Simulation summary

scandium bismuth aluminum oxide ScBiAl2O6 (space group R3, #146), same cell size and shape as ScInAl2O6 by DFT-PBEsol → average distance from each atom to its closest neighbor 1.925 angstrom, mean bond length between the Bi site and its 6 nearest neighbours 2.371 angstrom
Ag3BrI2 (space group P-3m1, #164) by WC → me* 0.27 m_e
Nb3Rh (space group Pm-3n), +3% uniaxial strain along [110] by PET-OMAD-S (machine-learned potential) → strain energy 7.914 meV per atom, applied uniaxial stress (σ > 0 for tension) 5.090 GPa
barium hafnium zirconium oxide Ba2HfZrO6 (space group P4/mmm, #123), [100] axis strained uniaxially by +3% by PET-OMat-S (machine-learned potential) → strain energy 9.485 meV per atom, applied uniaxial stress (σ > 0 for tension) 6.689 GPa
FeB-type TiSi, [001] axis strained uniaxially by +1.6% by DFT-PBEsol → lattice parameter a 6.429 angstrom, cell length b 3.611 angstrom, unit cell dimension c 5.044 angstrom, D_calc 4.308 g/cc, average distance from each atom to its closest neighbor 2.476 angstrom, minimum first-shell distance around Ti 2.556 angstrom; vs observed: TiSi (Pnma): a = 6.55, b = 3.64, c = 4.99 Å (published cell of synthetic TiSi, on the paper's own axes); unstrained TiSi (Pnma): density 4.21 g/cm³ (X-ray)
tantalum oxide Ta2O5 (space group C2/m, #12), input structure in space group C2/m by DFT (LDA) → theoretical Eg^dir 2.037 eV; vs observed: Ta2O5 (Amm2): band gap 4.0 eV (powder, diffuse reflectance)
ordered Si0.5Ge0.25Sn0.25 (space group R3m, #160), [1-100] axis strained uniaxially by +2.4% by DFT-r2SCAN → V/N 24.6 Å^3/atom
intermetallic W4Mo3 (space group Fmm2, #42), [010] axis strained uniaxially by +2% by EAM (force field) → V/N 15.9 Å^3/atom
Y2PF3 (space group Cmmm), at 6 GPa by rVV10 → me* 0.78 m_e
intermetallic CoAg2Cu (space group Pmm2, #25), under 9 GPa by DFT (LDA) → total magnetic moment per atom 0.41 Bohr magnetons per atom
ordered ZnS0.8Se0.2 (space group R3m, #160) by Stillinger-Weber (force field) → shear modulus (VRH average) 27.10 GPa, E_Hill 73.32 GPa, c11 117.8 GPa, c12 63.86 GPa, c13 63.38 GPa, c33 129.9 GPa
lead silicide PbSi7 (space group Pm, #6) by DFT-r2SCAN → D_calc 3.791 g/cc, average distance from each atom to its closest neighbor 2.385 angstrom, lattice parameter a 6.543 angstrom, cell length b 3.934 angstrom, unit cell dimension c 6.871 angstrom, ∠(a, c) of the conventional cell 90.06 degrees